First-principles data

Calculations on the (100) surface of LaRu2Ge2 (I4/mmm) (4.3 Å film) with HSE12s (remark: doubtful: it includes the strain energy of another functional's geometry) yield an E$_{surf}$ of 1.9 J/m2.

With HSE06 hybrid DFT, we obtain for CsRhSe$_{2}$ (R3m, rhombohedral) a calculated electronic band gap of 1.9 eV.

Calculations on Zr6In2N (Fm-3m) with r2SCAN+SOC yield a density of electronic states g(E) within roughly 0.2 eV on either side of the Fermi level of 1.166 states/eV per atom.

With DFT (PBEsol), we obtain for Nb$_{2}$BAs (P6$_{3}$/mmc, hexagonal) a cell volume per atom of 15 Å3/atom.

Calculations on substitutional chromium on the manganese site in CsCl-type MnPd (1 in 16) with DFT (PBEsol) yield a density of electronic states g(E) within roughly 0.4 eV on either side of the Fermi level of 0.672 states/eV per atom, a near-E$_{F}$ spin polarization of -4.97 %, a net spin magnetic moment per cell of 0.165 μ_B and a max. atomic spin moment m$_{s}$ of 3.866 μ_B.

With DFT-LDA, we obtain for a neutral nickel interstitial in Y$_{2}$Ni$_{4}$ZnAs$_{3}$ (P$\bar{4}$m2, tetragonal) (30-atom cell, from the pure elements) (remark: doubtful: it includes the strain energy of another functional's geometry) an energy of formation of 1.4 eV.

With HSE06 hybrid DFT, we obtain for the (10-10) surface of Ca2Cu3 (P-3m1) (10.6 Å film) a calculated electronic band gap of 0.0 eV.

Calculations on the (010) surface of Pb2SeTe (C2/m) (11.1 Å film) with HSE06 hybrid DFT yield a valence band maximum below the vacuum level of 4.8 eV.

Calculations on Sc$_{3}$HfCu$_{2}$(110) surface (P4/mmm, tetragonal) (6.8 Å film) with r2SCAN+SOC (remark: doubtful: it includes the strain energy of another functional's geometry) yield an E$_{surf}$ of 1.5 J/m2.

Calculations on In$_{5}$NAs$_{3}$Sb(11$\bar{2}$0) surface (R3m, rhombohedral) (6.3 Å film) with SG4 (remark: doubtful: it includes the strain energy of another functional's geometry) yield an E$_{surf}$ of 0.4 J/m2.

Calculations on scandium tantalate (ScTaO$_{4}$) (Pmn2$_{1}$, orthorhombic) with HSE06 hybrid DFT yield a unit-cell edge length a of 3.914 angstrom, a cell length b of 6.318 angstrom, a cell length c of 9.416 angstrom, a mass density of 4.135 g/cc, a mean nearest-neighbor separation of 1.906 angstrom and a shortest interatomic distance of 1.828 angstrom.

With HSE06 hybrid DFT, we obtain for substitutional nitrogen on the oxygen site (site 2 of 4) in Ruddlesden–Popper Sr$_{4}$Cr$_{3}$O$_{10}$ (5% N) (remark: not the ground state) a net spin magnetic moment per cell of 11 μ_B and a max. atomic spin moment m$_{s}$ of 1.933 μ_B.

Calculations on Bi4Te3 (C2/m) with SG4 yield a cell volume per atom of 33 Å3/atom. In experiments on Bi4Te3 (R-3m), the volume is 34.22 Å³/atom (diffraction).

Calculations on substitutional carbon on the sulfur site (site 1 of 2) in 4H-zinc sulfide (1 in 16) with DFT (PBEsol) (remark: doubtful) yield a net spin magnetic moment per cell of 0.177 μ_B and a max. atomic spin moment m$_{s}$ of 0.054 μ_B.

With DFT (PBEsol), we obtain for Hf$_{6}$HgBi$_{2}$ (P$\bar{6}$2m, hexagonal) a formation energy from the elements of -0.1 eV per atom.

With r2SCAN meta-GGA, we obtain for SrCa$_{2}$Au$_{3}$(101) surface (P4/mmm, tetragonal) (13.8 Å film) a workfunction of 3.1 eV.